Computed values

Compound  Symmetry  Case  expt.  Method  V/N [A^3/atom]
CClF3  Cmc21  at 2 GPa  -  rVV10  13.6
Al2B6N5P3  P3m1  -1.5% isotropic strain within the (0001) plane  -  GFN1-xTB (tight binding)  9.5
Ru2SrS4O2  C2  -  -  GGA-PBEsol  18.2
intermetallic V2Ni5Pd  I4/mmm  -  -  r²SCAN+rVV10  11.5
HfCs2Cl4Br2  C2/m  +3% isotropic strain within the (100) plane  -  PET-OMAD-S (machine-learned potential)  33.1
copper gallium selenide (CuGaSe2)  R-3m  -  CuGaSe2 (I-42d): volume = 21.76 Å³/atom (293 K, diffraction)  r²SCAN  22.7
intermetallic LiAgIn2  Fm-3m  -  -  GGA-PBEsol  19.2
magnesium zinc fluoride (MgZn2F6)  P-31m  at a pressure of 4 GPa  -  r²SCAN  10.7
CdMgSSe  P3m1  -  -  PBEsol+D3  24.7
InB2P2Sb  P3m1  -  -  vdW-DF3-opt2  18.3
Sc2LaNS2  P-3m1  -  -  HISS  17.3
CdPdAu6  I4/mmm  at 2 GPa  -  GGA-PBEsol  16.7
intermetallic AgCu  Pm-3m  -  -  GGA-PBEsol  14.0
intermetallic Mo3Rh  Pm-3n  -  -  r²SCAN+SOC  15.2
intermetallic BaNi  P63/mmc  -  -  r²SCAN+rVV10  26.5
strontium zinc oxide (SrZnO2)  R-3m  -2% isotropic strain within the (10-10) plane  unstrained SrZnO2 (Pnma): volume = 13.90 Å³/atom (diffraction)  SevenNet-0 (machine-learned potential)  19.3